First-principles data

With r2SCAN+rVV10, we obtain for GaAlSeS₂ (P3̄m1, No. 164) a cell volume per atom of 21.1 Å3/atom. With r2SCAN+U, we obtain for CaCo₃As₈O₁₆ (P2, No. 3) a cell volume per atom of 14.9 Å3/atom. Calculations on Ag₂HfO₃ (P6₃22, No. 182) with r2SCAN yield a cell volume per atom of 15.0 Å3/atom. With r2SCAN, we obtain for IrPbSnGe (P2₁/c, No. 14) a cell volume per atom of 22.3 Å3/atom. Calculations on FeAl₄ (C2/c, No. 15) with r2SCAN yield a cell volume per atom of 17.0 Å3/atom. Calculations on Zr₆C₅As₂ (P3̄m1, No. 164) with r2SCAN yield a cell volume per atom of 14.8 Å3/atom. Calculations on cristobalite silicon dioxide (P4₁2₁2, No. 92) with r2SCAN yield a cell volume per atom of 14.3 Å3/atom. As measured, it has a volume of 14.27 Å³/atom (diffraction). With r2SCAN, we obtain for Cu₇InAl₆O₁₄ (P6₃/m, No. 176) a cell volume per atom of 10.4 Å3/atom. Calculations on NbCu₂Hg₆ (Immm, No. 71) with r2SCAN yield a cell volume per atom of 19.4 Å3/atom. Calculations on NaAg₂AlF₆ (P2₁/c, No. 14) with r2SCAN+rVV10 yield a cell volume per atom of 12.1 Å3/atom. Calculations on Mg₂₉Hf₆BiN₄ (P3m1, No. 156) (no spin) with r2SCAN yield a cell volume per atom of 20.6 Å3/atom. Calculations on LiNiSb (F4̄3m, No. 216) with HSEsol yield a cell volume per atom of 16.1 Å3/atom.